DFT results

With DFT (PBE), we obtain for ordered Cd0.5Hg0.5Te [Pmn2_1, #31] (remark: without LO-TO splitting) a highest-frequency Γ mode without LO–TO splitting of 138 cm⁻¹. With PET-OMAD-S (machine-learned potential), we obtain for Cd2S2SeZn [Imm2, #44] (-0.8% biaxial strain parallel to (010)) a V/N of 24 Å3/atom. Calculations on Au3Rb3Sb2 [R-3m, #166] (-1.5% uniaxial deformation along [0001]) with DFT (PBE) yield a unit cell dimension a of 6.704 Å, a lattice constant c of 21.65 Å, a D_calc of 6.448 g/cm³, an avg. NN distance rNN of 3.070 Å, a minimum first-shell distance around Sb of 2.679 Å and a longest Sb–neighbour distance in the first coordination sphere of 2.679 Å. Experiment gives unstrained Au3Rb3Sb2 (R-3m) a = 6.443, c = 21.69 Å (diffraction). With r2SCAN+rVV10, we obtain for beta-AuCd a N(E) within ~0.2 eV of EF of 0.232 states/eV per atom and an average vF of 15.81 10⁵ m/s.